Calculated properties

[HSE] Mg2PbSe2Te (Immm), +2.25% uniaxial strain along [001]: theoretical smallest valence-to-conduction band gap at the same k-point = 1.649 eV, hole effective mass (harmonic mean over directions) = 0.144 m_0, strain-induced change in total energy = 3.461 meV atom⁻¹, uniaxial tensile stress (negative in compression) = 1.887 GPa
[r²SCAN+D3(BJ)] C2N2Se (Cmce), at 6 GPa: atomic volume = 16 Å³ per atom; vs measured: C2N2Se (Pbca) at ambient pressure: volume = 18.94 Å³/atom (200 K, diffraction)
[GGA-PBEsol] ordered Ta0.2Nb0.8 (I4/m): atomic volume = 18 Å³ per atom
[MS1] AgCu3Ga3 (I4mm): DOS near EF (about ±0.2 eV) = 0.275 states/eV per atom
[r²SCAN] VTiO4 (P212121): theoretical Eg = 0.3 eV
[GGA-PBEsol] NbTiSb (P4/nmm) (remark: without LO-TO splitting): highest-frequency Γ mode without LO–TO splitting = 274 cm^-1
[r²SCAN] CsHTe (P21/m), at 0.5 GPa: atomic volume = 37 Å³ per atom
[r²SCAN] Cd3BeSeTe3 (Amm2): softest optical mode frequency at q = 0 (negative if unstable) = 32.86 cm^-1
[HSEsol+SOC] Ga2Au2Sr (P4/nmm), at 3 GPa: DOS near EF (about ±0.2 eV) = 0.344 states/eV per atom
[BEEF-vdW] Zn5Sm (P6/mmm): DOS near EF (about ±0.2 eV) = 1.506 states/eV per atom, spin polarization P close to the Fermi level = 76.31 %, largest local spin magnetic moment μ_spin = 5.482 μB
[HSE] Sr4Ba2N3H3 (C2/m): lattice parameter a = 6.546 Å, unit-cell edge length b = 11.38 Å, c-axis lattice parameter = 6.672 Å, crystal density = 4.477 g/cc, mean nearest-neighbour (NN) spacing = 2.625 Å, β angle of the conventional unit cell = 91.08 deg
[GW (G0W0@PBE)] RhTi (P4/mmm), +4.5% shear strain between [100] and [001]: theoretical Eg = 0.0 eV; vs measured: unstrained RhTi (phase not stated): band gap = 0 eV (a metal, no gap)